AgAsHgS3 (Cc) by DFT-r2SCAN => shear modulus 15.6 GPa, Young's modulus 40.9 GPa, Poisson ratio 0.31, density 5.85 g/cm³, hydrostatic bulk modulus 34.9 GPa, universal anisotropy index 1.1 [measured: density 6.11 g/cm³ (laffittite)]
V5Cr4Pd (P4/mmm) by DFT-r2SCAN => shear modulus 53.2 GPa, Young's modulus 141 GPa, Poisson ratio 0.33, density 7.21 g/cm³, hydrostatic bulk modulus 136 GPa, universal anisotropy index 0.72
NbCd3 (Pm-3m) by DFT-r2SCAN => shear modulus 52.9 GPa, Young's modulus 136 GPa, Poisson ratio 0.28, density 9.16 g/cm³, hydrostatic bulk modulus 105 GPa, universal anisotropy index 0.48
CaAuGe (Pnma) by DFT-r2SCAN => shear modulus 41.9 GPa, Young's modulus 106 GPa, Poisson ratio 0.26, density 8.16 g/cm³, hydrostatic bulk modulus 72.1 GPa, universal anisotropy index 0.30
In2TeS5 (P1) by r2SCAN+rVV10 => shear modulus 10.3 GPa, Young's modulus 26.8 GPa, Poisson ratio 0.30, density 3.89 g/cm³, hydrostatic bulk modulus 18.7 GPa, universal anisotropy index 2.7
RhSi (Pnma) by DFT-r2SCAN => shear modulus 105 GPa, Young's modulus 270 GPa, Poisson ratio 0.29, density 7.96 g/cm³, hydrostatic bulk modulus 204 GPa, universal anisotropy index 0.56 [measured: density 8.071 g/cm³ (MnP type, X-ray density)]
HfNi2P2Y (P6_3/mmc) by DFT-r2SCAN => shear modulus 91.9 GPa, Young's modulus 232 GPa, Poisson ratio 0.26, density 7.93 g/cm³, hydrostatic bulk modulus 157 GPa, universal anisotropy index 0.10
Sm2O3 (Ia-3) by DFT-r2SCAN => shear modulus 57.6 GPa, Young's modulus 152 GPa, Poisson ratio 0.32, density 7.09 g/cm³, hydrostatic bulk modulus 141 GPa, universal anisotropy index 0.14 [measured: Young's modulus 183 GPa (cubic), density 7.255 g/cm³ (cubic), bulk modulus 116 GPa (powder, equation of state); Sm2O3 (C2/m): shear modulus 54.8 GPa (polycrystal, room-temperature moduli extrapolated linearly to zero porosity); Sm2O3 (phase not stated): Poisson's ratio 0.32 (293 K)]
Cs8Ni3O8 (C2/m) by r2SCAN+U+rVV10 => shear modulus 7.6 GPa, Young's modulus 20.5 GPa, Poisson ratio 0.35, density 4.65 g/cm³, hydrostatic bulk modulus 21.8 GPa, universal anisotropy index 1.6
ordered SnTe0.75Se0.25 (Cmmm) by r2SCAN+rVV10 => shear modulus 31.7 GPa, Young's modulus 78.1 GPa, Poisson ratio 0.23, density 6.38 g/cm³, hydrostatic bulk modulus 48.5 GPa, universal anisotropy index 2.3
wurtzite-stannite Ag2HgSe4Sn by r2SCAN+rVV10 => shear modulus 10.8 GPa, Young's modulus 30.0 GPa, Poisson ratio 0.39, density 6.39 g/cm³, hydrostatic bulk modulus 44.6 GPa, universal anisotropy index 0.52 [measured: density 6.523 g/cm³ (orthorhombic, calculated from X-ray data)]
ordered W0.5Mo0.5 (P2_1/m) by DFT-r2SCAN => shear modulus 143 GPa, Young's modulus 371 GPa, Poisson ratio 0.29, density 14.7 g/cm³, hydrostatic bulk modulus 297 GPa, universal anisotropy index 0.10